r2SCAN meta-GGA predicts that Pb5Ge11 (space group No. 156) (+1% biaxial strain parallel to (0001)) has a cell volume per atom of 28.7 A^3/atom.
MACE-MPA-0 (machine-learned potential) predicts that HfZrTiN3 (space group I4mm) has a Voigt–Reuss–Hill shear modulus of 130.1 GPa, an E_VRH of 336.0 GPa, a second-order elastic constant C11 of 443.2 GPa, a second-order elastic constant C12 of 207.3 GPa, a second-order elastic constant C13 of 158.6 GPa and a second-order elastic constant C33 of 483.1 GPa.
HSE06@PBE gives Bi2YLuO6 (space group P3m1) a computed E_gap of 3.35 eV.
Experiment gives unstrained Zr3GeO8 (I-42m) a volume of 10.91 Å³/atom (diffraction). rigid-ion Morse (force field) predicts that Zr3GeO8 (space group No. 71) (ε_[010] = +2%, uniaxial) has a cell volume per atom of 12.1 A^3/atom.
WC gives MgFeO2 (space group No. 166) an average DOS within approximately ±0.2 eV of the Fermi level of 0.437 states/eV per atom, an average v_F of 1.963 10⁵ m/s, a spin polarisation near the Fermi level of -100 % and a max. atomic spin moment m_s of 3.558 Bohr magnetons.
GGA-PBEsol predicts that LaYSc2O6 (space group P4/mmm) has a directional harmonic mean hole mass ⟨1/m_h*⟩⁻¹ of 0.694 m₀.
r2SCAN meta-GGA gives ordered In0.5Ga0.5N (space group No. 187) (constrained to the InAlN2 lattice) an average nearest-neighbor distance ⟨d_NN⟩ of 2.054 Å and a ⟨d_NN⟩ (Ga site, 5-fold coordination) of 2.153 Å.
PET-OMat-S (machine-learned potential) gives Ag2Sn3 (space group No. 164) (ε = -3% along [11-20], all other strain components zero) (remark: doubtful: it relaxed to a cell whose proportions differ from the given one's by over 8%) a strain energy per atom of 4.230 meV per atom and a stress along the uniaxial loading direction (positive for tension) of -1.896 GPa.